According to r2SCAN, ScCu4In (#216) has an E_form of -0.30 eV/atom.

At the PBE level, barium selenite (BaSeO3) (#14) shows a net spin moment of 0.00 μB per atom.

At the r2SCAN level, Th2O3F2 (#65) shows a volume of 15.4 Å3/atom.

According to r2SCAN, SiPN3 (#33) has a mass per unit volume of 3.00 g/cm³, an E_compound − E_competing phases of 12 meV atom⁻¹ and an energy of cohesion of 5.30 eV/atom.

According to r2SCAN, CsBaCuC4 (#160) has a net spin moment of 0.00 μB per atom.

At the vdW-DF-cx level, As2TeSe (#11) shows a volume of 24.6 Å3/atom.

According to r2SCAN+rVV10, Ta7Te4 (#38) has a net spin moment of 0.00 μB per atom.

At the r2SCAN+U fit to orders, mean field level, vanadium(IV) oxide(M1) shows a mean-field TC from exchange constants fitted to the energies of magnetic configurations of 109 K.

At the r2SCAN+rVV10 level, Co2OCl2 (#119) shows a mass per unit volume of 3.85 g/cm³, an E_compound − E_competing phases of 99 meV atom⁻¹ and an energy of cohesion of 4.13 eV/atom.

At the r2SCAN+rVV10 level, Ruddlesden–Popper dipotassium nickel tetrafluoride shows a volume of 14.7 Å3/atom. In the lab, it shows a volume of 14.99 Å³/atom (diffraction).

At the DD-r2SCANH with spin-orbit coupling level, SrLuO2F (#164) shows a calculated band-gap energy of 7.34 eV.

According to r2SCAN+U, calcium ferrate(IV) (CaFeO3) (#167) has a mass per unit volume of 4.46 g/cm³, an E_compound − E_competing phases of 9 meV atom⁻¹ and a DOS(EF) of 0.11 per eV per atom.

At the r2SCAN level, Y2RuRh (Fm-3m) shows a net spin moment of 0.00 μB per atom.

At the r2SCAN level, SmMg3Rh2Hg2 (P4/mmm) shows an E_form of -0.45 eV/atom.

At the r2SCAN+rVV10 level, SrCa2Br6 (Pbcn) shows a net spin moment of 0.00 μB per atom.

At the r2SCANh level, BaHgO2 (#58) shows an E_form of -1.71 eV/atom.

At the r2SCAN+U+rVV10 level, LiMnGe2O6 (#53) shows a volume of 11.1 Å3/atom.

At the r2SCAN level, V2Ni3Ge (#194) shows a maximum magnetic moment on an individual atom of 1.36 μB, a saturation magnetic polarisation Js of 0.65 T, an unsigned degree of spin polarisation at EF of 5 % and an energy advantage of parallel spin alignment over the best alternative arrangement of 5 meV per magnetic atom.

According to PBEsol+DMFT at 600 K with U = 8.5 eV and a fixed double counting, Li2Ni7 (#162) (u: 8.5, double counting: fixed, kelvin: 600) has a DMFT magnetic-ion character of the band-edge states (lesser of the two edge values, 0 if there is no gap or a broad band defines it) of 0.0 %.

According to evGW0 from r2SCAN, TaOCl2 (C2/m) has a smallest direct gap from eigenvalue self-consistent GW0 of 2.68 eV.

According to r2SCAN+U, CuNi2O3 (Cmcm) has a volume of 9.4 Å3/atom.

At the r2SCAN level, Ba2La2Cu4O9 (#38) shows an E_form of -2.13 eV/atom.

According to r2SCAN+U, MnVO(PO4) (#15) has a calculated min. direct gap of 1.05 eV.

At the r2SCAN+U level, Sr2TiReO6 (#124) shows a calculated band-gap energy of 0.00 eV.

According to r2SCAN+U, MgFeF6 (#102) has a net spin moment of 0.00 μB per atom.

At the r2SCAN level, Mg3Zr5Ni2Cd2 (#216) shows an E_form of -0.21 eV/atom.

At the r2SCAN+U level, ZnFeGaO4 (#74) shows an E_form of -1.90 eV/atom.

At the PBE level, AuPO3 (R32) shows a volume of 34.3 Å3/atom.

At the r2SCAN+D4 level, MnP-type vanadium(II) sulfide (non-spin-polarized) shows an E_form of -1.09 eV/atom. When VS (phase not stated) is measured, the formation enthalpy is -45 kcal/mol (298 K).

At the r2SCAN level, LaPdSn (P-62m) shows a net spin moment of 0.00 μB per atom.

According to HSE06, Sb7AsO12 (#160) has a calculated band-gap energy of 4.29 eV.

At the r2SCAN level, TiTaRe (#107) shows a net spin moment of 0.00 μB per atom.